First-principles data

hexagonal ZnTe (P6₃mc), under uniaxial strain of -2% in the [112̄0] direction | AM05 | volume: 28.0 Å³/atom; vs experiment: unstrained ZnTe (P63mc): volume = 27.59 Å³/atom (diffraction)